RbCu2TaSe4 in Ama2 was studied in r2SCAN meta-GGA, where its calculated electronic band gap equals 1.96 eV.
Mg3TeO6 (magnesium orthotellurate) in R-3 was studied in DD-r2SCANH with spin-orbit coupling, where its calculated electronic band gap equals 6.96 eV.
GeMoO4 in I41md was studied in HSE06 hybrid DFT, where its calculated electronic band gap equals 0.53 eV.
In2AlAsSe3 in Cm was studied in evGW0, where its calculated electronic band gap equals 1.82 eV.
Within r2SCAN meta-GGA, MnPd3Ge2 in Pnma is found to have a calculated electronic band gap of 0.00 eV.
Cu2CdO4 in I41/a was studied in DD-RSH-CAM with spin-orbit coupling, where its calculated electronic band gap equals 2.47 eV.
Within HSE06 hybrid DFT, CdZnTe2 in I-42d is found to have a calculated electronic band gap of 1.88 eV.
Mg15SnGe8Si8N32 in P1 was studied in r2SCANh, where its calculated electronic band gap equals 1.73 eV.
AlTe (aluminium monotelluride) in P-3m1 was studied in r2SCAN+rVV10, where its calculated electronic band gap equals 1.13 eV.
Ta2ZnC in P63/mmc was studied in r2SCAN meta-GGA, where its calculated electronic band gap equals 0.00 eV.
K2CeMnO4 in P2/c was studied in r2SCAN+U, where its calculated electronic band gap equals 1.36 eV.
Cu2NiTeO6 in Ibca was studied in r2SCAN+U, where its calculated electronic band gap equals 1.08 eV.
Sb2Te2S in R-3m was studied in HSE06 hybrid DFT (remark: without spin-orbit coupling), where its calculated electronic band gap equals 0.34 eV.
Within GW (G0W0 from r2SCAN), Al4SiC4 in P63mc is found to have a calculated electronic band gap of 2.21 eV. In the lab, it shows a band gap of 2.5 eV (hexagonal wurtzite-type Al4SiC4, phase modulated spectroscopic ellipsometry).
Within QSGW, zinc-blende magnesium monosulfide is found to have a calculated electronic band gap of 6.33 eV.
Within PBE0, Bi3Al5O12 in Ia-3d is found to have a calculated electronic band gap of 5.10 eV.
ZnAlSbTe in P3m1 was studied in HSE06+D3, where its calculated electronic band gap equals 1.54 eV.
Within evGW0, TiNb3O6 in R-3 is found to have a calculated electronic band gap of 1.43 eV.
Within HSE06 hybrid DFT, LaAuO2 in P63/mmc is found to have a calculated electronic band gap of 3.75 eV.
Within G0W0 with spin-orbit coupling, CuPt-ordered Ga2AsP is found to have a calculated electronic band gap of 1.95 eV. Experiment gives GaP0.5As0.5 (alloy, F-43m) a band gap of 2.05 eV.
Within HSE06 hybrid DFT, AgCuZnSiTe4 in I-4 is found to have a calculated electronic band gap of 1.60 eV.
Within revTPSS, Mo2IrB2 in Pnnm is found to have a calculated electronic band gap of 0.00 eV.
NaAlTe3 in P21/c was studied in HSE06 hybrid DFT, where its calculated electronic band gap equals 1.49 eV.
Ca3BN3 in P4/mmm was studied in r2SCAN meta-GGA, where its calculated electronic band gap equals 0.88 eV.
Sm2Zr2O7 in Fd-3m was studied in HSE06 hybrid DFT (remark: 4f levels left out), where its calculated electronic band gap equals 4.83 eV.
Mg2ZnSeS2 in Cmc21 was studied in HSE06 hybrid DFT, where its calculated electronic band gap equals 3.78 eV.
La3Pd8Bi4 in Fm-3m was studied in HSE06 hybrid DFT, where its calculated electronic band gap equals 0.00 eV.
Within an optimally tuned hybrid with spin-orbit coupling, Zn12SnSi5O24 in P1 is found to have a calculated electronic band gap of 5.63 eV.
Within DFT (PBEsol), Y3GaN in Pm-3m is found to have a calculated electronic band gap of 0.00 eV.
Ga2Se5 in C2/m was studied in r2SCAN+rVV10, where its calculated electronic band gap equals 1.40 eV.
Sr16CdZn7P16 in P1 was studied in HSEsol, where its calculated electronic band gap equals 1.51 eV.
argyrodite-type Cu7PS6 in P213 was studied in DD-r2SCANH with spin-orbit coupling, where its calculated electronic band gap equals 1.77 eV.